First-principles data

CdMgO2 (space group P3m1)
functional: AM05
elastic constant C33: 169.6 GPa
elastic constant C44: 27.13 GPa
Poisson's ratio (Hill average): 0.373
longitudinal speed of sound in a polycrystal: 5.428 km/s
transverse speed of sound in a polycrystal: 2.445 km/s
elastic Debye temperature: 338.0 K

AgLi3O3 (space group P4_2/mnm)
functional: LDA+U
elastic constant C33: 133.7 GPa
elastic constant C44: 30.59 GPa
Poisson's ratio (Hill average): 0.317
longitudinal speed of sound in a polycrystal: 5.434 km/s
transverse speed of sound in a polycrystal: 2.812 km/s
elastic Debye temperature: 432.8 K

GaPb2SbO6 (space group P4/mmm)
functional: DFT (r2SCAN)
elastic constant C33: 253.3 GPa
elastic constant C44: 92.42 GPa
Poisson's ratio (Hill average): 0.263
longitudinal speed of sound in a polycrystal: 5.656 km/s
transverse speed of sound in a polycrystal: 3.207 km/s
elastic Debye temperature: 457.1 K

BiMgKH6 (space group P3m1)
functional: DFT-PBEsol
elastic constant C33: 26.77 GPa
elastic constant C44: 6.71 GPa
Poisson's ratio (Hill average): 0.252
longitudinal speed of sound in a polycrystal: 2.332 km/s
transverse speed of sound in a polycrystal: 1.342 km/s
elastic Debye temperature: 181.2 K

GaBN2 (space group P-6m2)
functional: rev-vdW-DF2
elastic constant C33: 27.62 GPa
elastic constant C44: 12.35 GPa
Poisson's ratio (Hill average): 0.364

Cd3SSe2 (space group I-4m2)
functional: DFT-PBEsol
elastic constant C33: 67.08 GPa
elastic constant C44: 23.08 GPa
Poisson's ratio (Hill average): 0.368
longitudinal speed of sound in a polycrystal: 3.772 km/s
transverse speed of sound in a polycrystal: 1.721 km/s
elastic Debye temperature: 192.4 K

AlB2-type HfB2 (space group P6/mmm)
functional: DFT-PBEsol
elastic constant C33: 476.6 GPa
elastic constant C44: 279.5 GPa
Poisson's ratio (Hill average): 0.134
longitudinal speed of sound in a polycrystal: 7.315 km/s
transverse speed of sound in a polycrystal: 4.755 km/s
elastic Debye temperature: 727.2 K
lab value: Poisson's ratio = 0.12 (polycrystal), Debye temperature = 550 K

RbO3Cl (space group R3m)
functional: DFT (LDA)
elastic constant C33: 32.20 GPa
elastic constant C44: 16.88 GPa
Poisson's ratio (Hill average): 0.259
longitudinal speed of sound in a polycrystal: 3.712 km/s
transverse speed of sound in a polycrystal: 2.117 km/s
elastic Debye temperature: 279.5 K

wurtzite InP
functional: DFT (LDA)
elastic constant C33: 138.1 GPa
elastic constant C44: 27.60 GPa

rutile SnO2
functional: DFT (r2SCAN)
elastic constant C33: 437.2 GPa
elastic constant C44: 99.43 GPa
Poisson's ratio (Hill average): 0.295
longitudinal speed of sound in a polycrystal: 7.000 km/s
transverse speed of sound in a polycrystal: 3.772 km/s
elastic Debye temperature: 546.2 K
lab value: C33 = 449.6 GPa (cassiterite (rutile structure), 298 K), C44 = 103.7 GPa (single crystal), Poisson's ratio = 0.29 (298 K), longitudinal speed of sound = 7.02 km/s (rutile), transverse speed of sound = 3.75 km/s (polycrystal, ultrasonic), Debye temperature = 563 K (rutile)

Hf2ZrSSe5 (space group P3m1)
functional: PBE+D3(BJ)
elastic constant C33: 47.11 GPa
elastic constant C44: 14.08 GPa

Ge3C (space group P-4m2)
functional: DFT (r2SCAN)
elastic constant C33: 200.1 GPa
elastic constant C44: 95.27 GPa
Poisson's ratio (Hill average): 0.208
Vickers hardness (empirical estimate): 11.62 GPa
longitudinal speed of sound in a polycrystal: 6.098 km/s
transverse speed of sound in a polycrystal: 3.701 km/s

GaSc2YN4 (space group P4/mmm), fixed YSc2InN4 cell
functional: DFT (LDA)
elastic constant C33: 239.2 GPa
elastic constant C44: 127.1 GPa
Poisson's ratio (Hill average): 0.199
longitudinal speed of sound in a polycrystal: 7.679 km/s
transverse speed of sound in a polycrystal: 4.708 km/s
elastic Debye temperature: 673.5 K

Ag2YInSe4 (space group I-4)
functional: DFT (LDA)
elastic constant C33: 73.36 GPa
elastic constant C44: 7.63 GPa
Poisson's ratio (Hill average): 0.441
longitudinal speed of sound in a polycrystal: 3.485 km/s
transverse speed of sound in a polycrystal: 1.134 km/s
elastic Debye temperature: 127.5 K

Ga2InP2As (space group P3m1)
functional: DFT-PBEsol
elastic constant C33: 150.6 GPa
elastic constant C44: 34.61 GPa
Poisson's ratio (Hill average): 0.265
Vickers hardness (empirical estimate): 6.015 GPa
longitudinal speed of sound in a polycrystal: 5.107 km/s
transverse speed of sound in a polycrystal: 2.886 km/s

Mg3O2S (space group P-3m1)
functional: DFT-PBE
elastic constant C33: 239.9 GPa
elastic constant C44: 73.78 GPa
Poisson's ratio (Hill average): 0.244
longitudinal speed of sound in a polycrystal: 8.093 km/s
transverse speed of sound in a polycrystal: 4.711 km/s
elastic Debye temperature: 676.9 K

Bi2Te3 (space group R-3m)
functional: PBE+D3(BJ)
elastic constant C33: 50.47 GPa
elastic constant C44: 35.27 GPa
Poisson's ratio (Hill average): 0.246
lab value: C33 = 52 GPa (Brillouin scattering near the c axis), C44 = 25 GPa (Brillouin scattering near the c axis)

tetragonal LaOCl (space group P4/nmm)
functional: DFT-PBE
elastic constant C33: 77.43 GPa
elastic constant C44: 27.46 GPa
Poisson's ratio (Hill average): 0.294
longitudinal speed of sound in a polycrystal: 4.574 km/s
transverse speed of sound in a polycrystal: 2.472 km/s
elastic Debye temperature: 303.3 K

W3MoO12 (space group R-3)
functional: DFT-PBE
elastic constant C33: 261.6 GPa
elastic constant C44: 181.8 GPa
Poisson's ratio (Hill average): 0.227
longitudinal speed of sound in a polycrystal: 7.247 km/s
transverse speed of sound in a polycrystal: 4.305 km/s
elastic Debye temperature: 588.1 K

Mg6TeSO12 (space group R-3)
functional: DFT-PBEsol
elastic constant C33: 223.8 GPa
elastic constant C44: 78.90 GPa
Poisson's ratio (Hill average): 0.275
longitudinal speed of sound in a polycrystal: 7.711 km/s
transverse speed of sound in a polycrystal: 4.294 km/s
elastic Debye temperature: 653.0 K

B4N3P (space group P-6m2)
functional: PBE+D3(BJ)
elastic constant C33: 27.34 GPa
elastic constant C44: 3.07 GPa

Cd2SSe (space group P3m1), fixed Hg2SSe cell
functional: DFT (r2SCAN)
elastic constant C33: 82.71 GPa
elastic constant C44: 14.32 GPa
Poisson's ratio (Hill average): 0.347
longitudinal speed of sound in a polycrystal: 3.785 km/s
transverse speed of sound in a polycrystal: 1.833 km/s
elastic Debye temperature: 202.2 K

In2Ga2Se3Te (space group P3m1)
functional: PBE+D3(BJ)
elastic constant C33: 34.20 GPa
elastic constant C44: 10.56 GPa

Pb3Ge2Si (space group P3m1)
functional: DFT (LDA)
elastic constant C33: 96.67 GPa
elastic constant C44: 25.46 GPa

Al2PAs (space group P-4m2)
functional: DFT (r2SCAN)
elastic constant C33: 126.0 GPa
elastic constant C44: 62.16 GPa
Poisson's ratio (Hill average): 0.257
Vickers hardness (empirical estimate): 7.282 GPa
longitudinal speed of sound in a polycrystal: 6.939 km/s
transverse speed of sound in a polycrystal: 3.969 km/s

TiHfC2 (space group P4/mmm)
functional: DFT-PBEsol
elastic constant C33: 552.5 GPa
elastic constant C44: 168.9 GPa
mean Fermi velocity: 5.176 10⁵ m/s

WSe3 (space group P6/mmm)
functional: DFT-PBE
elastic constant C33: 148.2 GPa
elastic constant C44: 13.34 GPa
Poisson's ratio (Hill average): 0.281
longitudinal speed of sound in a polycrystal: 4.250 km/s
transverse speed of sound in a polycrystal: 2.347 km/s
elastic Debye temperature: 243.2 K

tungstenite (WS2) (space group P6_3/mmc)
functional: DFT (LDA)
elastic constant C33: 66.32 GPa
elastic constant C44: 27.63 GPa
Poisson's ratio (Hill average): 0.188

AgYSi (space group P-62m)
functional: DFT-PBEsol
elastic constant C33: 172.7 GPa
elastic constant C44: 77.37 GPa
Poisson's ratio (Hill average): 0.247
longitudinal speed of sound in a polycrystal: 5.330 km/s
transverse speed of sound in a polycrystal: 3.087 km/s
elastic Debye temperature: 380.4 K

theta-CuGa2 (space group P4/mmm), fixed Al2Cu cell
functional: DFT-PBEsol
elastic constant C33: 120.2 GPa
elastic constant C44: 39.98 GPa

HgCdS2 (space group P-4m2)
functional: r2SCAN+D3(BJ)
elastic constant C33: 72.02 GPa
elastic constant C44: 22.65 GPa
Poisson's ratio (Hill average): 0.388
longitudinal speed of sound in a polycrystal: 3.655 km/s
transverse speed of sound in a polycrystal: 1.565 km/s
elastic Debye temperature: 179.0 K

W2SSe3 (space group P-3m1)
functional: GFN1-xTB (tight binding)
elastic constant C33: 81.48 GPa
elastic constant C44: 15.78 GPa
Poisson's ratio (Hill average): 0.219